First-principles data

We ran GGA-PBEsol on InAlO₃ in P6₃/mmc and found that its unit-cell parameter a is 3.256 Å, its lattice parameter c is 11.91 Å, its mass per unit volume is 5.767 g/cm3 and its mean distance to the closest neighbouring atom is 1.940 Å.

When Ti₂NbMoSe₈ in Cm (+1.5% biaxial strain in the (100) plane) is calculated with rVV10, the unit-cell parameter a is 26.14 Å, the b-axis lattice constant is 3.518 Å, the lattice parameter c is 6.159 Å, the mass per unit volume is 5.529 g/cm3, the mean distance to the closest neighbouring atom is 2.607 Å and the shortest Ti nearest-neighbour distance is 2.597 Å.

We ran GGA-PBEsol on TiCoNi₂ in P4/mmm (+1% biaxial strain in the (001) plane) and found that its unit-cell parameter a is 3.537 Å, its lattice parameter c is 3.599 Å, its mass per unit volume is 8.265 g/cm3, its mean distance to the closest neighbouring atom is 2.501 Å, its shortest Ti nearest-neighbour distance is 2.501 Å and its maximum first-shell bond length around titanium is 2.523 Å.

We ran r²SCAN on Co₂AlInO₈ in P1̄ (spins ferromagnetic) and found that its unit-cell parameter a is 4.553 Å, its b-axis lattice constant is 5.179 Å, its lattice parameter c is 5.286 Å, its mass per unit volume is 5.512 g/cm3 and its mean distance to the closest neighbouring atom is 1.863 Å.

When Cu₄Cd₂HfSnS₈ in Amm2 (-1.6% uniaxial strain along [100]) is calculated with HSE, the unit-cell parameter a is 7.832 Å, the b-axis lattice constant is 7.959 Å, the lattice parameter c is 10.97 Å, the mass per unit volume is 5.015 g/cm3, the mean distance to the closest neighbouring atom is 2.372 Å and the shortest Hf nearest-neighbour distance is 2.391 Å.

When Si3As4 in P-43m is calculated with r²SCAN, the unit-cell parameter a is 5.327 Å, the mass per unit volume is 4.218 g/cm3 and the mean distance to the closest neighbouring atom is 2.398 Å.

We ran r²SCAN on TaPd₆Zn in P4/mmm (at 9 GPa) and found that its unit-cell parameter a is 3.868 Å, its lattice parameter c is 7.628 Å, its mass per unit volume is 12.87 g/cm3, its mean distance to the closest neighbouring atom is 2.713 Å, its shortest Zn nearest-neighbour distance is 2.722 Å and its maximum first-shell bond length around zinc is 2.735 Å.

We ran GGA-PBEsol on Nb₂Se in C2/m and found that its unit-cell parameter a is 13.87 Å, its b-axis lattice constant is 3.393 Å, its lattice parameter c is 9.251 Å, its mass per unit volume is 8.086 g/cm3, its mean distance to the closest neighbouring atom is 2.653 Å and its cell angle beta (conventional cell) is 92.35 deg. In experiments on Nb2Se (C2/m), a = 13.992, b = 3.422, c = 9.283 Å (crystal structure determination, on the paper's own axes).

When Mg₂Pb₃S₃Se₂ in R3̄m is calculated with r²SCAN, the unit-cell parameter a is 4.051 Å, the lattice parameter c is 50.83 Å, the mass per unit volume is 6.375 g/cm3 and the mean distance to the closest neighbouring atom is 2.820 Å.

When InGaSbAs in Cm (at 1 GPa) is calculated with r²SCAN, the unit-cell parameter a is 14.29 Å, the b-axis lattice constant is 4.303 Å, the lattice parameter c is 7.457 Å, the mass per unit volume is 5.607 g/cm3, the mean distance to the closest neighbouring atom is 2.559 Å and the shortest Ga nearest-neighbour distance is 2.459 Å.

We ran r²SCAN on Ag₃Pd₃InSb in Imm2 and found that its unit-cell parameter a is 4.791 Å, its b-axis lattice constant is 4.791 Å, its lattice parameter c is 12.23 Å, its mass per unit volume is 10.41 g/cm3, its mean distance to the closest neighbouring atom is 2.774 Å and its shortest Pd nearest-neighbour distance is 2.749 Å.

When Pb2Zn3S5 in R3m (at 3 GPa) is calculated with r²SCAN, the unit-cell parameter a is 3.828 Å, the lattice parameter c is 55.28 Å, the mass per unit volume is 5.475 g/cm3 and the mean distance to the closest neighbouring atom is 2.396 Å.

We ran r²SCAN on IrAl₂ in Fm3̄m and found that its unit-cell parameter a is 5.851 Å, its mass per unit volume is 8.165 g/cm3, its mean distance to the closest neighbouring atom is 2.533 Å, its shortest Al nearest-neighbour distance is 2.533 Å and its maximum first-shell bond length around aluminum is 2.533 Å.

When C₇H₆ClNO₂ in P1̄ (at 4.5 GPa) is calculated with HSE06+D3, the unit-cell parameter a is 3.462 Å, the b-axis lattice constant is 5.301 Å, the lattice parameter c is 16.36 Å, the mass per unit volume is 1.932 g/cm3, the mean distance to the closest neighbouring atom is 1.193 Å and the shortest H nearest-neighbour distance is 1.076 Å. Experiment gives C7H6ClNO2 (P-1) a = 3.872, b = 5.807, c = 17.372 Å (single crystal, 293 K, single-crystal X-ray diffraction, on the paper's own axes).

We ran r²SCAN on D022 tantalum trialuminide and found that its unit-cell parameter a is 3.834 Å, its lattice parameter c is 8.500 Å, its mass per unit volume is 6.960 g/cm3 and its mean distance to the closest neighbouring atom is 2.711 Å. Experimentally, TaAl3 (I4/mmm) has a = 5.433 Å (D0_22, enlarged cell, a is sqrt2 times conventional) and a density of 7.02 g/cm³ (298 K).

When Cs₃RbCl₄ in Im3̄m is calculated with GGA-PBEsol, the unit-cell parameter a is 8.070 Å, the mass per unit volume is 3.956 g/cm3 and the mean distance to the closest neighbouring atom is 3.494 Å.